MACE-MPA-0 (machine-learned potential) run on hcp platinum (space group #194), +1.5% (0001) biaxial strain (remark: without LO-TO splitting) finished: top optical phonon = 153 cm⁻¹
r²SCAN run on hafnium nitride (space group #194) finished: volume = 11.5 Å³ per atom [lab value: HfN (Fm-3m): volume = 11.53 Å³/atom (diffraction)]
vdW-DF-cx run on PtReS4 (space group P2/m) finished: volume = 17.5 Å³ per atom
HSE06 run on wurtzite GaN (space group P63mc), on the lattice of AlN finished: calculated smallest direct gap = 3.714 eV [lab value: unstrained GaN (hexagonal, P63mc): band gap = 3.5 eV (0 K)]
MACE-MPA-0 (machine-learned potential) run on Nb3TaN4 (space group Pm-3m) finished: energy of formation = -0.92 eV per atom
PBEsol run on silver aluminum telluride (space group #6), -1.5% [100] uniaxial strain finished: volume = 26.8 Å³ per atom [lab value: unstrained AgAlTe2 (I-42d): volume = 29.31 Å³/atom (diffraction)]
PBEsol run on WC3O8 (space group #5) finished: energy of formation = -1.05 eV per atom
PBEsol run on palladium silicide (space group #194), under 6 GPa pressure finished: density of states within about 0.2 eV of the Fermi level = 0.438 states/eV per atom
PBEsol run on NiMo (space group #187) (remark: doubtful) finished: density of states within about 0.2 eV of the Fermi level = 0.946 states/eV per atom
PET-OMAD-S (machine-learned potential) run on Pb2GaSbO6 (space group #123), -2% (100) biaxial strain finished: volume = 12.2 Å³ per atom
LDA run on ScInN2 (space group #166) finished: density = 6.724 g/cm³, mean distance to the nearest neighbour = 2.246 Å, lattice constant a = 3.227 Å, lattice constant c = 15.43 Å, mean distance from the In site to its 6 nearest neighbours = 2.302 Å
SCAN run on SnGeSe2 (space group #26) (remark: doubtful) finished: mean electron mass = 0.26 electron masses